Calculated properties

* Au1 O2 Rb1 in Cmcm: DFT-PBEsol (remark: without LO-TO splitting) top optical phonon 602 cm⁻¹
* ZrSi2 in Cmcm, +1.5% uniaxial strain along [100]: DFT (r2SCAN) (remark: without LO-TO splitting) top optical phonon 448 cm⁻¹
* Cd1 Mg1 Te2 in P-4m2, at 1 GPa: PET-MAD-S 1.6 (machine-learned potential) volume 34 Å³ per atom
* CdZn3STe3 in R3m: DFT (r2SCAN) mean electron mass 0.13 electron masses
* Mn2 P1 in I4/mcm: DFT-PBEsol calculated band gap 0.0 eV [experiment: Mn2 P1 (P-62m): band gap 0 eV (a metal, no gap)]
* antifluorite Li₂O, -1% uniaxial strain along [001]: DFT-PBEsol lowest optical phonon at the zone centre (negative if imaginary) 456.6 cm⁻¹, mean lattice thermal conductivity at 300 K 22.01 W/(m K), lattice thermal conductivity across the c axis at 300 K 22.25 W/(m K), lattice thermal conductivity along the c axis at 300 K 21.52 W/(m K), mean lattice thermal conductivity at 300 K with a single isotope of each element 22.79 W/(m K)
* K2Mg2PAs in P4mm: DFT-PBEsol lowest optical phonon at the zone centre (negative if imaginary) 98.45 cm⁻¹, mean electronic relative permittivity 6.549, mean lattice thermal conductivity at 300 K 3.591 W/(m K), lattice thermal conductivity across the c axis at 300 K 4.592 W/(m K), lattice thermal conductivity along the c axis at 300 K 1.588 W/(m K), mean lattice thermal conductivity at 300 K with a single isotope of each element 3.639 W/(m K)
* Ba1 O6 S2 Sr1 in R-3: DFT (LDA) volume 16 Å³ per atom